r²SCAN run on Ge3H, 2D sheet, F-terminated in place of the outermost H finished: theoretical minimum direct band gap = 0.536 eV
HSE06@PBE run on Sn3SSe5 (space group #146) finished: theoretical minimum direct band gap = 1.394 eV; vs measured: Sn3SSe5 (alloy, P-3m1): optical gap = 1.41 eV (300 K, piezoreflectance)
HSE06@PBE run on HfZrO4 (space group Pmmn), (100) surface, 7.1 Å film finished: theoretical minimum direct band gap = 5.466 eV
SCAN run on AlGa2PAs2 (space group #156) finished: theoretical minimum direct band gap = 1.138 eV
HSE run on LiCl (space group P63mc) finished: theoretical minimum direct band gap = 7.258 eV; vs measured: LiCl (Fm-3m): band gap = 9.4 eV
HSE06@PBE run on diamond cubic Si (space group Fd-3m) finished: theoretical minimum direct band gap = 3.301 eV; vs measured: smallest direct gap = 3.4 eV (300 K)
GGA-PBE run on α-cristobalite SiO2 (space group P41212), (001) surface, 8.8 Å film finished: theoretical minimum direct band gap = 3.704 eV; vs measured: bulk SiO2 (P42/mnm): optical gap = 8.75 eV (single crystal, 290 K, optical absorption threshold)
GGA-PBE run on hexagonal Na3Bi (space group P63/mmc), (0001) surface, 14.4 Å film (remark: doubtful: the gap is so narrow that the bands may be crossed or inverted) finished: theoretical minimum direct band gap = 0.076 eV; vs measured: Na3Bi (6-layer polytype, P63/mmc): band gap = 0.07 eV (film, 4 layers, 4.5 K, scanning tunnelling spectroscopy)
GGA-PBE run on AuTeI (space group #14), (001) surface plane, 10.7 Å thick finished: theoretical minimum direct band gap = 1.008 eV; vs measured: bulk AuTeI (P21/c): optical gap = 0.9 eV (approximate value, spectral reflectance)
HSE06@PBE run on MoSTe (space group #160) finished: theoretical minimum direct band gap = 2.083 eV
HSE06@PBE run on germanium dioxide (GeO2) (space group #205) finished: theoretical minimum direct band gap = 2.147 eV; vs measured: GeO2 (rutile, P42/mnm): band gap = 4.68 eV
HSE06@PBE run on Sr2CaF6 (space group P-3m1), (11-20) surface, 5.9 Å film finished: theoretical minimum direct band gap = 7.283 eV